Computed values

Bi₃O₃₆SbTa₁₂ (No. 8) was studied in r2SCANh, where its calculated band gap with spin-orbit coupling equals 3.92 eV, its density equals 8.48 g/cm³ and its energy above competing phases equals 23 meV/atom.

TiP4O12 (Pbcn) was studied in r²SCAN, where its density equals 2.56 g/cm³, its energy above competing phases equals 18 meV/atom and its cohesive energy equals 5.51 eV/atom.

Ac₂InTe (No. 225) was studied in r²SCAN, where its density equals 8.25 g/cm³, its energy above competing phases equals 331 meV/atom, its cohesive energy equals 3.81 eV/atom and its states at Fermi level equals 1.21 per eV per atom.

Within r²SCAN, La₉Ni₅O₁₉ (No. 74) is found to have an energy of formation of -2.90 eV per atom.

Ba₁₆O₁₅Sb (No. 69) was studied in r2SCAN0, where its calculated band gap equals 1.80 eV.

CoO₆Sr₂Ta (No. 225) was studied in r2SCAN+U, where its calculated least direct gap equals 2.59 eV.

Within r²SCAN, Al₄CO₄ (aluminium tetraoxycarbide) (No. 36) is found to have a depth of the self-trapped hole's level of 1.87 eV and a hole self-trapping energy of 0.845 eV.

An interstitial carbon atom (Cᵢ) in La₂MgO₆Ru (No. 148) was studied in r²SCAN, where its binding energy of one added C atom equals -3.15 eV, its volume that one added C atom takes up equals 17.5 Å³ and its change of the cell's net moment with one C atom added equals -2 μB.

Within r2SCAN+rVV10, the (100) surface of Cu2HgSnTe2S2 (C2) is found to have a surface energy of 0.41 J/m².

AuIn₃Mg₆ (No. 11) was studied in r²SCAN, where its bulk modulus equals 48 GPa.

AgCdInS₃ (No. 122) was studied in r²SCAN, where its calculated band gap equals 0.95 eV.

Within r2SCAN+rVV10, F₂Li₂NiO(001) surface (No. 139) is found to have a semilocal ionisation energy of 4.10 eV and a semilocal electron affinity of 1.80 eV.

FeMn₆N₂Zn (No. 123) was studied in r²SCAN, where its volume equals 12.2 Å³ per atom.

BaAl3Si (I4mm) was studied in RPBE (remark: −1.52 eV on another face), where its adsorption energy of O by RPBE equals -1.925 eV.

Within r2SCAN+rVV10, BaPd₃Sn (No. 107) is found to have a calculated band gap of 0.00 eV.

CuNb₂Te₄ (No. 11) was studied in r2SCAN+rVV10, where its bulk modulus equals 64 GPa.

Cu₂Hf(001) surface (No. 139) was studied in r²SCAN, where its work function equals 4.79 eV.

Within r²SCAN, AsPb₂Pd₃ (No. 36) is found to have a density of 11.11 g/cm³, an energy above competing phases of -40 meV/atom, a cohesive energy of 3.82 eV/atom and a states at Fermi level of 0.30 per eV per atom.

P₂SrZn₂ (No. 164) was studied in r²SCAN, where its volume equals 20.5 Å³ per atom.

Within r²SCAN, B₃₁Co₃₂Ni (No. 6) (no spin) is found to have an energy of formation of -0.23 eV per atom.

MgMo₂O₄ (No. 227) (element: O, u: Mo 1.2) was studied in r2SCAN+U with 1.2 eV on Mo, where its energy of a vacancy of O in a face equals 4.68 eV.

Within r²SCAN, IrY₃ (No. 62) is found to have a density of 7.01 g/cm³, an energy above competing phases of 2 meV/atom, a cohesive energy of 5.47 eV/atom and a states at Fermi level of 0.98 per eV per atom.

Na2Ca3Cl8 (R-3m) was studied in a calculation of Ce³⁺'s light (PBEsol ΔSCF and a learned potential's force constants), where its width of each of Ce³⁺'s two emission bands at 300 K equals 157 meV.

Cu₃LaSe₃(0001) surface (No. 162) was studied in r²SCAN, where its surface energy equals 0.39 J/m².